DFT results

## vanadium iridium carbide (V2IrC) in R-3m, rhombohedral
PET-OMat-S (machine-learned potential) results
mean atomic volume: 11.6 Å^3/atom

## lithium tetraiodoaluminate in I-4, tetragonal
PBEsol results
mean atomic volume: 39.1 Å^3/atom

## Mg3ZnO4 in Pm-3m
PET-OMat-S+D3(BJ) (machine-learned potential) results
mean atomic volume: 9.5 Å^3/atom

## ordered Hf0.5Ti0.5Ru in Fm-3m, cubic, (001) in-plane biaxial strain of +2.4%
HSE06 results
mean atomic volume: 16.2 Å^3/atom

## Pb2SnS2Te in P-3m1
r2SCAN results
mean atomic volume: 28.5 Å^3/atom

## Be2SSe in P-4m2, at 4 GPa
LDA results
mean atomic volume: 14.5 Å^3/atom

## Cd3AlB8 in P6/mmm
r2SCAN+rVV10 results
mean atomic volume: 10.4 Å^3/atom

## tin lead silicide (Sn3Pb3Si2) in P3m1, trigonal, (0001) in-plane biaxial strain of +1%
HSE06 results
mean atomic volume: 33.5 Å^3/atom

## Nb3Cu2AuZn6 intermetallic in Cmmm, orthorhombic
r2SCAN+SOC results
mean atomic volume: 14.7 Å^3/atom

## half-Heusler TaIrGe
PET-MAD-S 1.6 (machine-learned potential) results
mean atomic volume: 18.0 Å^3/atom

## Ba3CaSbTe2Cl in Immm, orthorhombic
AM05 results
mean atomic volume: 38.7 Å^3/atom

## ZrTiFeAl3 intermetallic in R3m, rhombohedral
EAM (force field) results
remark: doubtful: it relaxed to a cell whose proportions differ from the given one's by over 8%
mean atomic volume: 16.4 Å^3/atom

## Ga5P4Bi in R3m, rhombohedral
LDA results
mean atomic volume: 21.6 Å^3/atom

## MnFe2Pd intermetallic in I4/mmm, tetragonal
PBEsol results
remark: not the ground state
mean atomic volume: 12.8 Å^3/atom

## CsPdBr3 in C2/m, +1.5% biaxial strain in the (100) plane
PBEsol results
mean atomic volume: 36.3 Å^3/atom

## HfTiSi2S8 in I-4m2, tetragonal, [100] axis strained uniaxially by -2.25%
PET-MAD-S 1.6 (machine-learned potential) results
mean atomic volume: 20.0 Å^3/atom

## calcium gold silicide (CaAuSi2) in P63/mmc, hexagonal
PBEsol results
mean atomic volume: 19.8 Å^3/atom

## potassium copper niobium sulfide (KCu2NbS4) in Ama2, orthorhombic
PBEsol results
mean atomic volume: 22.7 Å^3/atom

## Y2ScCu intermetallic in P4mm, tetragonal
PBEsol results
mean atomic volume: 23.7 Å^3/atom

## Ti2Sn intermetallic in I4/mmm, tetragonal
HSE06 results
mean atomic volume: 18.0 Å^3/atom
observed: Ti2Sn (P63/mmc): volume = 17.81 Å³/atom (diffraction)

## rubidium silver niobium oxide (Rb2AgNbO4) in I-4, tetragonal
PBEsol results
mean atomic volume: 19.0 Å^3/atom

## Ta4Cr intermetallic in R-3m, rhombohedral
OFR2 results
mean atomic volume: 16.5 Å^3/atom

## cesium thallium chloride (Cs3TlCl4) in I4/mmm, tetragonal
PBEsol results
mean atomic volume: 38.6 Å^3/atom

## Ti2AlSi in P4/mmm
PBEsol results
mean atomic volume: 14.7 Å^3/atom

## La2VNiO6 in R-3
PET-OMat-S (machine-learned potential) results
remark: not the ground state
mean atomic volume: 12.2 Å^3/atom

## Nb3W2V intermetallic in P4/mmm, tetragonal
PBEsol results
mean atomic volume: 16.1 Å^3/atom

## aluminum nitride in Fm-3m, cubic, (001) in-plane biaxial strain of -1.2%
PBEsol results
mean atomic volume: 8.1 Å^3/atom
observed: unstrained AlN (P63mc): volume = 10.43 Å³/atom (diffraction)

## ordered Sn0.5Ge0.5O in P21, monoclinic
r2SCAN results
mean atomic volume: 16.3 Å^3/atom

## LiCa2PSe in P4/mmm, -4.5% biaxial strain in the (001) plane
LDA results
mean atomic volume: 22.4 Å^3/atom

## magnesium nickel oxide (MgNiO2) in I41/amd, tetragonal, (001) in-plane biaxial strain of +2%
rigid-ion Morse (force field) results
remark: not the ground state
mean atomic volume: 9.6 Å^3/atom

## silicon carbide in P-6m2, hexagonal, [11-20] axis strained uniaxially by -0.5%
r2SCAN+rVV10 results
mean atomic volume: 14.0 Å^3/atom
observed: unstrained SiC (R3m): volume = 10.33 Å³/atom (diffraction)

## Zn2Ge2P3Sb in C2, monoclinic, [010] axis strained uniaxially by -2.4%
r2SCAN results
mean atomic volume: 21.6 Å^3/atom